First-principles data

[optB88-vdW] tetragonal ordered Sn0.3Si0.7 (space group I-4m2), +1.5% uniaxial deformation along [001]: D(E) averaged from about 0.2 eV below to about 0.2 eV above EF = 0.128 states/eV per atom
[LDA (VWN)] monoclinic ordered Hf0.25Zr0.75N (space group C2/m), +2.4% strain along the [010] axis, no transverse cell relaxation: D(E) averaged from about 0.2 eV below to about 0.2 eV above EF = 0.326 states/eV per atom
[PBE+D3(BJ)] rhombohedral Au4Zn (space group R-3m): D(E) averaged from about 0.2 eV below to about 0.2 eV above EF = 0.299 states/eV per atom
[PW91] trigonal YAl2Si2 (space group P-3m1), +2.4% strain along the [1-100] axis, no transverse cell relaxation: D(E) averaged from about 0.2 eV below to about 0.2 eV above EF = 0.325 states/eV per atom
[LDA] CaCu5-type LaCo5, 12 GPa: D(E) averaged from about 0.2 eV below to about 0.2 eV above EF = 1.413 states/eV per atom, spin polarization near the Fermi level = -78.11 %, max. atomic spin moment ms = 1.417 μ_B [expt.: LaCo5 (P6/mmm) at ambient pressure: ordered moment = 1.6 μB (for Co, 293 K, time-of-flight neutron powder diffraction)]
[PBEsol] hexagonal K3In3Bi2 (space group P-6m2), in the K3Ag3Bi2 lattice: D(E) averaged from about 0.2 eV below to about 0.2 eV above EF = 0.494 states/eV per atom
[PBEsol] Pb3Si5 (space group Cm): D(E) averaged from about 0.2 eV below to about 0.2 eV above EF = 0.336 states/eV per atom
[r2SCAN+rVV10] orthorhombic MoW2NbC4 (space group Pmm2), 5 GPa: D(E) averaged from about 0.2 eV below to about 0.2 eV above EF = 0.338 states/eV per atom
[revPBE] TaSiC2 (space group P3m1): D(E) averaged from about 0.2 eV below to about 0.2 eV above EF = 0.277 states/eV per atom
[PBEsol] orthorhombic Pb4Bi2PN (space group Amm2): D(E) averaged from about 0.2 eV below to about 0.2 eV above EF = 0.509 states/eV per atom
[RPBE] AuAgZn2 (space group Fm-3m): D(E) averaged from about 0.2 eV below to about 0.2 eV above EF = 0.244 states/eV per atom, average Fermi velocity = 14.12 10⁵ m/s
[revTPSS] hexagonal Ni2Cu3Al3 (space group P-6m2): D(E) averaged from about 0.2 eV below to about 0.2 eV above EF = 0.489 states/eV per atom
[PBE] monoclinic Cr3Se4, -0.8% uniaxial deformation along [010]: D(E) averaged from about 0.2 eV below to about 0.2 eV above EF = 0.329 states/eV per atom, spin polarization near the Fermi level = 74.38 %, max. atomic spin moment ms = 3.368 μ_B, E_strained − E_unstrained = 0.392 meV/atom, axial stress under uniaxial loading (tensile positive) = -0.730 GPa [expt.: unstrained Cr3Se4 (C2/m): ordered moment = 4 μB (for Cr, 4.2 K, Cr I site)]
[RPBE+SOC] trigonal Cd3SeTe2 (space group P-3m1): D(E) averaged from about 0.2 eV below to about 0.2 eV above EF = 0.320 states/eV per atom
[r2SCAN+rVV10] monoclinic SnWS2Se2 (space group P2/m), 4 GPa: D(E) averaged from about 0.2 eV below to about 0.2 eV above EF = 0.367 states/eV per atom
[LDA] NbWS4, two-dimensional (2D) nanosheet, under an in-plane biaxial strain of +1%: D(E) averaged from about 0.2 eV below to about 0.2 eV above EF = 0.435 states/eV per atom
[PBE] tetragonal CoNiSi4 (space group P4/mmm), (001) plane strained biaxially by +1.5%: D(E) averaged from about 0.2 eV below to about 0.2 eV above EF = 0.195 states/eV per atom, E_strained − E_unstrained = 3.318 meV/atom, mean in-plane normal stress in the tension-positive convention = 2.968 GPa
[PBEsol] hexagonal FeBC (space group P63mc): D(E) averaged from about 0.2 eV below to about 0.2 eV above EF = 0.359 states/eV per atom, spin polarization near the Fermi level = -24.60 %, max. atomic spin moment ms = 2.633 μ_B
[r2SCAN] tetragonal Sr2TiRuO6 (space group P4/mmm): D(E) averaged from about 0.2 eV below to about 0.2 eV above EF = 0.137 states/eV per atom, spin polarization near the Fermi level = -88.35 %, max. atomic spin moment ms = 1.424 μ_B
[PBE+SOC] rhombohedral ordered AlP0.5As0.5 (space group R-3m): D(E) averaged from about 0.2 eV below to about 0.2 eV above EF = 0.323 states/eV per atom, average Fermi velocity = 7.064 10⁵ m/s
[PBE] cubic SrBaRu2O6 (space group Fm-3m), 8 GPa (remark: doubtful): D(E) averaged from about 0.2 eV below to about 0.2 eV above EF = 0.489 states/eV per atom
[PBE] TiMoRu2 (space group P4/mmm): D(E) averaged from about 0.2 eV below to about 0.2 eV above EF = 0.781 states/eV per atom, average Fermi velocity = 4.235 10⁵ m/s
[PBEsol] NaCl-type NdS, (001) plane strained biaxially by -1%: D(E) averaged from about 0.2 eV below to about 0.2 eV above EF = 7.116 states/eV per atom, average Fermi velocity = 0.387 10⁵ m/s, spin polarization near the Fermi level = 96.11 %, max. atomic spin moment ms = 3.411 μ_B
[PBE] orthorhombic TiMo (space group Cmmm): D(E) averaged from about 0.2 eV below to about 0.2 eV above EF = 1.210 states/eV per atom, average Fermi velocity = 4.400 10⁵ m/s